First-principles data

ordered Ta$_{0.5}$Nb$_{0.5}$C (space group P$\bar{6}$m2, hexagonal) by PET-OMat-S (machine-learned potential) => volume 13.3 Å³ per atom
fluorite-type platinum dialuminide by GGA-PBE => volume 17.8 Å³ per atom [expt.: volume 17.20 Å³/atom (diffraction)]
VZn$_3$ (space group Pm$\bar{3}$m, cubic), pressure: 8 GPa by DFT-LDA => volume 12.2 Å³ per atom [expt.: VZn3 (Pm-3m) at ambient pressure: volume 14.24 Å³/atom (diffraction)]
delafossite CuAlO2 (space group R-3m), at 6 GPa by DFT-LDA => volume 9.3 Å³ per atom [expt.: CuAlO2 (R-3m) at ambient pressure: volume 10.04 Å³/atom (diffraction)]